Computed values

At the r²SCAN level, AlGa3N4 (P3m1) (remark: doubtful: it includes the strain energy of another functional's geometry) shows a ΔH_f of -0.9 eV per atom. According to PET-OMat-S (machine-learned potential), Ti3Fe5 (Im-3m) has a ΔH_f of -0.3 eV per atom. At the SevenNet-0 (machine-learned potential) level, La2Sb (I4/mmm, #139) shows a ΔH_f of -0.9 eV per atom. As measured, La2Sb (I4/mmm) has a formation enthalpy of -293.8 kJ/mol (300 K, direct-reaction isoperibol calorimetry). At the r²SCAN level, BaO9Sr2Ti3 (P-3m1, #164) shows a ΔH_f of -3.5 eV per atom. At the PET-OMAD-S (machine-learned potential) level, Al2Ru3Si (P-3m1, #164) shows a ΔH_f of -0.7 eV per atom. At the GGA-PBE level, anti-Ruddlesden–Popper Bi2Ca4O (remark: doubtful: it includes the strain energy of another functional's geometry) shows a ΔH_f of -1.6 eV per atom. At the revPBE level, Ge3N8Sn3 (Pm, #6) (remark: doubtful: it includes the strain energy of another functional's geometry) shows a ΔH_f of 0.4 eV per atom. At the GGA-PBEsol level, S5Te3VZr (P1, #1) shows a ΔH_f of -0.6 eV per atom.